LiCoO2 [P63/mmc]
functional: RPA@r2SCAN
remark: doubtful: it includes the strain energy of another functional's geometry
formation energy: -1.62 eV per atom
expt.: LiCoO2 (R-3m): formation enthalpy -679.6 kJ/mol (powder, 300 K)

Rb3ClBr2 [P-3m1, #164]
functional: r²SCAN
elastic constant C33: 20.39 GPa
elastic constant C44: 12.06 GPa
Poisson's ratio (Hill average): 0.285
longitudinal speed of sound in a polycrystal: 2.803 km/s
transverse speed of sound in a polycrystal: 1.537 km/s
elastic Debye temperature: 149.6 K

LaCoZn3 [Pm-3m, #221], at 15 gigapascals
functional: GGA-PBEsol
magnetic moment: 0.00 μB per atom

CO2 (carbon dioxide) [P42/mnm, #136], at 1.5 gigapascals
functional: GLLB-SC
remark: doubtful
hole mass (harmonic mean over directions): 2.324 m_e

In2AlN3 [Cm, #8]
functional: GGA-PBEsol
hole mass (harmonic mean over directions): 0.255 m_e

KGdSeS [P2/m, #10]
functional: GGA-PBEsol
theoretical band gap: 1.51 eV

InNi4Ga3 [R-3m, #166], +1.5% uniaxial deformation along [11-20]
functional: GGA-PBEsol
volume: 12.8 Å³ per atom

CuSn5Sb4 [I4/mmm]
functional: PET-OMat-S (machine-learned potential)
remark: without LO-TO splitting
highest zone-center phonon: 206 cm⁻¹

Rh5Sn3 [Cmmm, #65]
functional: GGA-PBEsol
density of states within about 0.2 eV of the Fermi level: 0.554 states/eV per atom
shear modulus (Hill average): 83.84 GPa
Young's modulus (Hill average): 220.6 GPa
Poisson's ratio (Hill average): 0.316
longitudinal speed of sound in a polycrystal: 5.208 km/s
transverse speed of sound in a polycrystal: 2.703 km/s

Ag2MnWO6 [R3]
functional: r²SCAN
volume: 12.5 Å³ per atom

BaTi2AlO6 [Cm, #8]
functional: r²SCAN
theoretical band gap: 0.28 eV

rock-salt YAs [Fm-3m]
functional: GGA-PBEsol
remark: without LO-TO splitting
highest zone-center phonon: 190 cm⁻¹

Au6CdBi [Pmm2]
functional: MS0
remark: doubtful: it includes the strain energy of another functional's geometry
formation energy: -0.04 eV per atom

Y3FeIn [Pm-3m, #221]
functional: HSE
density of states within about 0.2 eV of the Fermi level: 0.662 states/eV per atom

Ti2NbVO8 [P2/m, #10], +1% equibiaxial strain in (001)
functional: r²SCAN
volume: 10.9 Å³ per atom

Ba3Ta2CrO9 [P-3m1, #164], +1% uniaxial deformation along [0001]
functional: MACE-MPA-0 (machine-learned potential)
energy relative to the unstrained cell: 0.618 meV/atom
uniaxial stress, positive in tension: 1.363 GPa

Sr2SnSb2 [Immm, #71], fixed Sr2SnBi2 cell
functional: r²SCAN
mean distance to the nearest neighbour: 3.319 Å
mean distance from the Sb site to its 9 nearest neighbours: 3.430 Å

SrIrPd [Imma]
functional: SevenNet-0 (machine-learned potential)
volume: 20.2 Å³ per atom

K4Cd4As2BiSb [I4mm], -2.4% biaxial strain in the (110) plane
functional: HSE
volume: 29.4 Å³ per atom

LuZrBi [P4/nmm, #129]
functional: GGA-PBEsol
bulk modulus: 83 GPa

K3LuH2F4 [C2/m, #12]
functional: GGA-PBEsol
shear modulus (Hill average): 12.43 GPa
Young's modulus (Hill average): 32.13 GPa
Poisson's ratio (Hill average): 0.293
longitudinal speed of sound in a polycrystal: 3.594 km/s
transverse speed of sound in a polycrystal: 1.945 km/s

SiH4 [I-43m], -1.6% biaxial strain in the (111) plane
functional: r2SCAN+rVV10
remark: doubtful
hole mass (harmonic mean over directions): 1.237 m_e

Ti2Ni [I4/mcm, #140]
functional: r²SCAN
density: 5.817 g/cm³
mean distance to the nearest neighbour: 2.526 Å
lattice constant a: 5.998 Å
lattice constant c: 4.902 Å
mean distance from the Ni site to its 10 nearest neighbours: 2.541 Å

LaPt2Zn2 [P4/mmm, #123]
functional: MACE-MPA-0 (machine-learned potential)
formation energy: -0.83 eV per atom